Simulation summary

compound  symmetry  functional  formation energy [eV per atom]  observed
uraninite (UO$_{2}$)  -  MACE-MPA-0 (a learned potential that was trained on PBE), at its own relaxed structure and not DFT's  -3.22  formation enthalpy -1085 kJ/mol (298 K)
ottemannite Sn2S3  Pnma  DFT (LDA)  -0.46  formation enthalpy -254 kJ/mol (at 298 K, by Knudsen effusion)
Bi2ZnB2O7  Pba2  DFT (LDA)  -2.08  -
C15 NbCr$_{2}$  -  DFT-PBE  -0.03  formation enthalpy -8.701 kJ/mol (drop solution calorimetry)
CsSbS$_{2}$  P2$_{1}$/c, no. 14  vdW-DF-cx  -0.80  -
rock-salt EuO  -  DFT-HSE06  -2.74  formation enthalpy -141.3 kcal/mol, or -3.064 eV/atom (oxygen bomb calorimetry)
Ca2Ta2O7  C2  r2SCAN+rVV10  -3.36  -
NbFeSb  F$\bar{4}$3m, no. 216  rVV10  -0.26  -